First-principles data

Ga2Sc [Cmcm] by HSEsol -> cell volume per atom 18 Å³ per atom [experimental value: Ga2Sc (Imma): volume = 18.06 Å³/atom (diffraction)]
OsSc2Zn3 [P4/mmm] by DFT-HSE06 -> cell volume per atom 17 Å³ per atom
MoAs [P-6m2], -2% uniaxial strain along [0001] by DFT-PBEsol -> cell volume per atom 16 Å³ per atom
silver tetraiodozincate [I-4] by GFN1-xTB (tight binding) -> cell volume per atom 36 Å³ per atom
Ni2MnSc [P4/mmm] by DFT-r2SCAN -> cell volume per atom 14 Å³ per atom
Ir5Ru3 [P4/mmm] by SevenNet-l3i5 (machine-learned potential) -> cell volume per atom 14 Å³ per atom
SiTe [Cmc21], -1% biaxial strain in the (010) plane by HSE06+D3(BJ) -> cell volume per atom 26 Å³ per atom
Ga2VTa [Pm] by optPBE-vdW -> cell volume per atom 16 Å³ per atom
CuAuIn4 [P4/mmm] by DFT-PBEsol -> cell volume per atom 22 Å³ per atom
Fe2LiSiP [I4mm] by r2SCAN+rVV10 -> cell volume per atom 13 Å³ per atom
Al3InN3As [Pm] by PET-OMAD-S (machine-learned potential) -> cell volume per atom 14 Å³ per atom
wurtzite GaAs [P63mc] by DFT-PBEsol -> cell volume per atom 23 Å³ per atom [experimental value: GaAs (F-43m): volume = 22.59 Å³/atom (diffraction)]
Nb2Ta3HfC6 [P3m1] by vdW-DF3-opt2 -> cell volume per atom 11 Å³ per atom
ordered LaAu2Zn0.5Cd1.5 [C222] by DFT-PBEsol -> cell volume per atom 22 Å³ per atom
ordered K0.5Rb1.5AgSb [Pm] by DFT-PBEsol -> cell volume per atom 36 Å³ per atom
cadmium thioaluminate [R-3m] by MACE-MPA-0+D3(BJ) (machine-learned potential) -> cell volume per atom 22 Å³ per atom [experimental value: CdAl2S4 (I-4): volume = 22.82 Å³/atom (diffraction)]
rock-salt HfN [Fm-3m] by HISS+SOC -> cell volume per atom 11 Å³ per atom [experimental value: volume = 11.53 Å³/atom (diffraction)]
Zn2Ru4NbGe [P4/mmm] by DFT-r2SCAN -> cell volume per atom 14 Å³ per atom
In4NP2As [Pm] by PET-MAD-S 1.6 (machine-learned potential) -> cell volume per atom 23 Å³ per atom
rock-salt lead(II) selenide, under biaxial strain of +1.2% in the (110) plane by vdW-DF2 -> cell volume per atom 33 Å³ per atom [experimental value: unstrained PbSe (Fm-3m): volume = 28.67 Å³/atom (298 K, diffraction)]
SnAg5 [R32] by HSE12s -> cell volume per atom 19 Å³ per atom
ordered AlAs0.6P0.4 [R3m] by DFT-r2SCAN -> cell volume per atom 22 Å³ per atom
SrScAs [P4/nmm] by LAK -> cell volume per atom 30 Å³ per atom
CaNa2GeCl6 [R3], under 2 GPa by DFT-r2SCAN -> cell volume per atom 24 Å³ per atom
PtHf2Se4Te2 [P3m1] by r2SCAN+rVV10 -> cell volume per atom 26 Å³ per atom
RhPt [R-3m] by DFT-PBEsol -> cell volume per atom 14 Å³ per atom
PdSn2 [Fm-3m] by DFT-r2SCAN -> cell volume per atom 23 Å³ per atom [experimental value: PdSn2 (I41/acd): volume = 21.37 Å³/atom (diffraction)]
KMg2Cd2Sb3 [R-3m] by PBEsol+D3(BJ) -> cell volume per atom 28 Å³ per atom
In2LaRbCl6 [R3] by DFT-PBEsol -> cell volume per atom 35 Å³ per atom
nickel gallium sulfide [C2/m], under uniaxial strain of -1.5% in the [010] direction by r2SCAN+rVV10 -> cell volume per atom 19 Å³ per atom
CrNb3C4 [Pm-3m], under biaxial strain of +2% in the (001) plane by MS1 -> cell volume per atom 11 Å³ per atom
Zn4Hg2SeTe5 [P3m1] by Stillinger-Weber (force field) -> cell volume per atom 29 Å³ per atom